Calculated properties

BaSrZr2O6 in Fm-3m by MACE-MPA-0 (machine-learned potential) (remark: without LO-TO splitting) → highest Γ-point phonon frequency 780 cm^-1
InGaSe2 in R3m by PBEsol+D3 (remark: without LO-TO splitting) → highest Γ-point phonon frequency 275 cm^-1
AuNi3 in Pmmm by EAM (force field) (remark: without LO-TO splitting) → highest Γ-point phonon frequency 260 cm^-1
RuCu3 in Fm-3m by PET-OMat-S (machine-learned potential) (remark: without LO-TO splitting) → highest Γ-point phonon frequency 218 cm^-1
ZrBeSi in P63/mmc, +1.5% biaxial strain in the (10-10) plane, other dimensions held by CHGNet 0.3.0 (machine-learned potential) (remark: without LO-TO splitting) → highest Γ-point phonon frequency 553 cm^-1
orthorhombic YAlO3 by PBE (remark: without LO-TO splitting) → highest Γ-point phonon frequency 695 cm^-1
β-GaS, +1.5% biaxial strain in the (0001) plane by PBE+D3 (remark: without LO-TO splitting) → highest Γ-point phonon frequency 354 cm^-1 [observed: unstrained GaS (β, P63/mmc): highest zone-centre phonon 360.7 cm⁻¹ (293 K, A1g, Raman-active modes, Raman scattering)]
Ge3Si in P3m1, -0.75% biaxial strain in the (0001) plane by LDA (remark: without LO-TO splitting) → highest Γ-point phonon frequency 410 cm^-1
WV3O8 in Cmmm by CHGNet 0.3.0 (machine-learned potential) (remark: without LO-TO splitting) → highest Γ-point phonon frequency 694 cm^-1
trigonal Te in P3_221, -1.6% biaxial strain in the (0001) plane by rev-vdW-DF2 (remark: without LO-TO splitting) → highest Γ-point phonon frequency 123 cm^-1 [observed: unstrained Te (P3221): highest zone-centre phonon 142 cm⁻¹ (Raman)]
wurtzite H4NF, -1% biaxial strain in the (0001) plane by LDA (remark: without LO-TO splitting) → highest Γ-point phonon frequency 3068 cm^-1 [observed: unstrained H4NF (P63mc): highest zone-centre phonon 2876 cm⁻¹ (powder, Raman spectroscopy)]
CdHgTe2 in P3m1, -1% biaxial strain in the (0001) plane by PET-OMat-S+D3(BJ) (machine-learned potential) (remark: without LO-TO splitting) → highest Γ-point phonon frequency 146 cm^-1
hexagonal CdSe by Stillinger-Weber (force field) (remark: without LO-TO splitting) → highest Γ-point phonon frequency 260 cm^-1
HfZr4Ti3Si8 in Pm by PET-MAD-S 1.6 (machine-learned potential) (remark: without LO-TO splitting) → highest Γ-point phonon frequency 419 cm^-1
Na2CaNI in P4/mmm by PBE (remark: without LO-TO splitting) → highest Γ-point phonon frequency 296 cm^-1
HfSeTe, freestanding sheet by PBE (remark: without LO-TO splitting) → highest Γ-point phonon frequency 203 cm^-1